1. α-Zr [P63/mmc]: PBE electronic density of states near the Fermi level (within about 0.2 eV) 1.027 states/eV per atom, mean Fermi velocity ⟨v_F⟩ 2.872 10⁵ m/s
2. Hf1 Si2 Ti1 [Cmmm]: PBEsol volume per atom 15.7 A^3/atom
3. MoO₃-II, uniaxial [010] strain of +1.6%, laterally clamped: rVV10 mean distance to the closest neighbouring atom 1.782 Å, smallest first-neighbour distance of molybdenum 1.692 Å, largest Mo–ligand distance in the first coordination shell 1.978 Å
4. Hf1 Si4 Ti2 V1 [Pmmm]: PET-OMat-S (machine-learned potential) Hill shear modulus 47.44 GPa, E_VRH 127.2 GPa
5. F3 Li2 Na1 [Immm]: PBEsol calculated band gap 7.47 eV
6. Ca1 Nb2 O6 [R3]: PBEsol D_calc 4.680 g/cm^3, mean distance to the closest neighbouring atom 1.958 Å, unit-cell parameter a 10.24 Å, c 11.32 Å, average distance from the Ca site to the atoms in its nearest-neighbour shell 2.588 Å; vs experiment: Ca1 Nb2 O6 (Pbcn): density 4.76 g/cm³ (from XRD lattice parameters)
7. Hf2 N5 Nb2 Ti1 [Immm]: PBEsol largest Ti–ligand distance in the first coordination shell 2.198 Å
8. Ge1 Ni1 Pt1 Si1 [Pmn2₁], uniaxial strain ∥ [010]: -1.5%: PET-OMat-S (machine-learned potential) strain energy E_s 0.849 meV/atom, σ_uniaxial (tensile > 0) -1.179 GPa
9. WMo2S6 [P3m1], -2% uniaxial strain along [11-20]: PBE+D3(BJ) (remark: doubtful) m_e* 0.58 m₀
10. Al3 As2 P1 [Cc]: PBE+D3 harmonic mean of the directional hole effective masses 0.278 m₀
11. MnFe2Ni9 [Cmmm]: MACE-MPA-0 (machine-learned potential) Hill shear modulus 101.0 GPa, E_VRH 259.9 GPa, ν_H 0.287, v_L (polycrystal) 6.290 km s⁻¹, polycrystalline transverse sound velocity 3.437 km s⁻¹, Debye temperature Θ_D from the average sound velocity 509.3 K
12. Cl2 P2 Sb1 V1 [P6̄m2]: LDA (remark: doubtful) magnetization M 0.00 μB per atom
13. N5 Nb4 V1 [I4/mmm], +3% (100) biaxial strain, out-of-plane dimension fixed: PBEsol electronic density of states near the Fermi level (within about 0.2 eV) 0.563 states/eV per atom, spin polarization near the Fermi level 18.85 %, largest single-site spin moment (m_max) 1.057 Bohr magnetons, strain energy E_s 37.33 meV/atom, average in-plane normal stress (+ tensile, − compressive) 18.16 GPa
14. hcp Y: PET-MAD-S 1.6 (machine-learned potential) volume per atom 33.6 A^3/atom; vs experiment: volume 33.18 Å³/atom (diffraction)
15. B1 HfN: RPBE (remark: without LO-TO splitting) highest phonon wavenumber at q = 0 (without LO–TO splitting) 474 cm⁻¹
16. AgCuNiSn [Pmm2]: PET-OMat-S (machine-learned potential) bulk modulus K 109 GPa
17. Cl1 Cs3 I3 Rb1 [R3̄m], (101̄0)-plane biaxial strain: -2%: PBEsol volume per atom 41.3 A^3/atom
18. Al3 B2 N6 Sc1 [P1]: PET-MAD-S 1.6+D3(BJ) (machine-learned potential) bulk modulus K 238 GPa
19. Hf2 O8 Si1 Ti1 [I4̄m2], uniaxial strain ∥ [110]: -1.2%: PET-OMat-S (machine-learned potential) strain energy E_s 0.738 meV/atom, σ_uniaxial (tensile > 0) -1.703 GPa
20. C1 Ge1 Pb1 Sn1 [P3m1]: PET-OMat-S (machine-learned potential) E_f 0.73 eV atom⁻¹
21. MgFBr [P63/mmc], +1.2% uniaxial strain along [1-100]: LAK calculated band gap 4.63 eV
22. Ga1 La1 O3 [Imma], uniaxial strain ∥ [001]: -1.5%: PBE+D3 volume per atom 12.0 A^3/atom; vs experiment: unstrained Ga1 La1 O3 (Pnma): volume 11.74 Å³/atom (diffraction)
23. Hf1 O4 Ti1 [C2/m], (001)-plane biaxial strain: +4.5%: B3LYP+D3(BJ)-ATM calculated band gap 4.99 eV; vs experiment: Hf1 O4 Ti1 (orthorhombic, Pbcn): optical gap 3.42 eV (film, as deposited, indirect allowed transition, XPS Hf:Ti 0.48:0.52, optical absorption)
24. wurtzite GaN [P6₃mc], uniaxial strain ∥ [11̄00]: -1.2%: PBEsol strain energy E_s 1.546 meV/atom, σ_uniaxial (tensile > 0) -3.532 GPa
25. As2 Ga1 In4 N3 [R3m]: PET-MAD-S 1.6 (machine-learned potential) C44 26.39 GPa, ν_H 0.357, Vickers hardness (empirical model) 4.282 GPa, v_L (polycrystal) 4.504 km s⁻¹, polycrystalline transverse sound velocity 2.126 km s⁻¹, Debye temperature Θ_D from the average sound velocity 266.6 K
26. BaCd2S3 [Cmmm], at 2 GPa: PBEsol volume per atom 25.6 A^3/atom
27. GaAlN2 [P3m1]: GW (G₀W₀@PBE) calculated smallest direct gap 4.134 eV
28. Cu12 Sb1 Sn3 [Pmm2]: r2SCAN largest Cu–ligand distance in the first coordination shell 3.049 Å
29. Cd2 S1 Se1 [R3m], (0001)-plane biaxial strain: -2%: PBEsol ε_⊥ (normal to the (0001) plane) 1.819 %
30. O2 Rh1 S2 Sr2 [Imm2]: MACE-MPA-0 (machine-learned potential) (remark: doubtful: it relaxed to a cell whose proportions differ from the given one's by over 8%) E_f -1.52 eV atom⁻¹
31. Sn3Ge5 [P3m1], +2% uniaxial strain along [1-100]: PET-OMat-S+D3(BJ) (machine-learned potential) volume per atom 27.9 A^3/atom
32. Chevrel phase Mo₆CaS₈: PBEsol (remark: doubtful) electronic density of states near the Fermi level (within about 0.4 eV) 0.454 states/eV per atom